Computed values

crystal, symmetry, case, expt., theory, remark, result
HfIr2Pt, P4/mmm, -, -, GGA-PBE, -, modulus of rigidity (G) 157 GPa; Young's modulus (Y) 393 GPa
TlUS3, R-3, -, -, r2SCAN+rVV10, -, modulus of rigidity (G) 9 GPa; Young's modulus (Y) 26 GPa
monoclinic NiCoO(PO4), C2/c, -, -, r2SCAN+U, the magnetic order is undecided, magnetic energy difference ΔE = E_other − E_FM (lowest-energy other order) -4.5 meV per magnetic atom
Zn2MnPI3, Pmmn, -, -, r²SCAN, -, net magnetization 0.00 μ_B/atom
hexagonal KNbO2, P63/mmc, -, -, HSE06, -, ΔE_f -2.15 eV per atom
orthorhombic FeSc2AlO6, Pmn21, -, -, r2SCAN+U, -, calculated energy gap 2.17 eV
tetragonal Re2Ni3Ir4, P4/mmm, -, -, r²SCAN, -, ρ 18.48 g/cm³; E_coh 6.51 eV per atom; density of states at the Fermi level 0.73 per eV per atom
orthorhombic Tl2Cu2SnS4, Ibam, -, "volume = 22.58 Å³/atom (175 K, diffraction)", GGA-PBE, -, volume 23.8 Å³ per atom
SnGeS2, Pmn21, -, -, HSE06, -, calculated minimum direct energy gap 1.80 eV
tetragonal Sr3Fe2O4Cl2, I4/mmm, -, -, GGA-PBE, -, net magnetization 0.00 μ_B/atom
orthorhombic CaCdSn, Pnma, -, -, r2SCAN+rVV10, -, ΔE_f -0.59 eV per atom
spinel CdAl2O4, -, -, "formation enthalpy = -1917 kJ/mol (298 K, Kubaschewski's thermochemical tables)", r2SCAN+rVV10, -, ΔE_f -2.75 eV per atom
tetragonal YFe4Co8, I4/mmm, -, -, r²SCAN, -, site magnetic moment (max.) 2.93 μ_B; μ_0M 1.77 T; abs(P(E_F)) 68 %; magnetic energy difference ΔE = E_other − E_FM (lowest-energy other order) 199 meV per magnetic atom
Ni3Se4O10Cl2, C2/m, -, -, r²SCAN, -, ρ 4.36 g/cm³; energy relative to competing phases -2 meV atom⁻¹; E_coh 3.83 eV per atom
orthorhombic CuPt3O6, Cmmm, -, -, r2SCAN+rVV10, -, site magnetic moment (max.) 0.58 μ_B; μ_0M 0.09 T; abs(P(E_F)) 46 %; magnetic energy difference ΔE = E_other − E_FM (lowest-energy other order) 9 meV per magnetic atom
trigonal AgPd2SnSe4, P-3m1, -, -, r²SCAN, -, bulk elastic modulus 82 GPa
half-Heusler LiMgBi, F-43m, start: r²SCAN, band gap = 0.4 eV (antifluorite type), G0W0 from r2SCAN, -, minimum direct G0W0 band gap (r2SCAN starting point) 1.52 eV; G₀W₀/r²SCAN gap difference E_g(direct) − E_g(fundamental) 0.00 eV
Al2S3, Cc, -, "Al2S3 (P61): cohesive energy = 4.59 eV per atom (heats of formation); Al2S3 (wurtzite, P63mc): density = 2.55 g/cm³", r²SCAN, -, ρ 2.28 g/cm³; E_coh 4.45 eV per atom
orthorhombic CuSiO3, Pmma, -, CuSiO3 (R-3): volume = 15.50 Å³/atom (diffraction), r²SCAN, -, volume 11.7 Å³ per atom
Cr2GeO5, P-1, -, -, r²SCAN, -, ρ 5.07 g/cm³; energy relative to competing phases 7 meV atom⁻¹; E_coh 5.33 eV per atom
orthorhombic K2RuS2, Immm, -, -, r2SCAN+rVV10, -, ΔE_f -0.82 eV per atom
BaAu4Ge4, I4/m, no spin, -, r²SCAN, -, ρ 9.74 g/cm³; E_coh 3.65 eV per atom; density of states at the Fermi level 0.358 per eV per atom
hexagonal CrB2, P63/mmc, -, "CrB2 (C32, hexagonal, P6/mmm): formation enthalpy = -31 kcal/mol", GGA-PBE, -, ΔE_f -0.28 eV per atom
ScNbMn2Si2, P-62m, -, -, r²SCAN, -, volume 15.3 Å³ per atom
rhombohedral Hf2Ni8Be9, R-3m, -, -, r²SCAN, -, volume 10.1 Å³ per atom
monoclinic CaFeF6, C2, -, -, r2SCAN+U, -, calculated minimum direct energy gap 0.74 eV
Ca3Ga2P4, C2/c, -, -, r²SCAN, -, volume 22.3 Å³ per atom
monoclinic Li7CuO3(O2)4, Cm, -, -, GGA-PBE, -, site magnetic moment (max.) 0.37 μ_B; μ_0M 0.02 T; abs(P(E_F)) 26 %; magnetic energy difference ΔE = E_other − E_FM (lowest-energy other order) 1 meV per magnetic atom
hexagonal LaSeI, P63/mmc, -, -, HSEsol, -, calculated energy gap 0.99 eV
SrBiO3, P21/c, -, -, r2SCAN+D3, -, ΔE_f -2.05 eV per atom
monoclinic LiMgMn2S4, Pc, -, -, r²SCAN, -, site magnetic moment (max.) 3.97 μ_B; μ_0M 0.61 T; abs(P(E_F)) 100 %; magnetic energy difference ΔE = E_other − E_FM (lowest-energy other order) 8.7 meV per magnetic atom
tetragonal BaZn2P2, I4/mmm, -, volume = 21.37 Å³/atom (diffraction), LAK, -, volume 22.1 Å³ per atom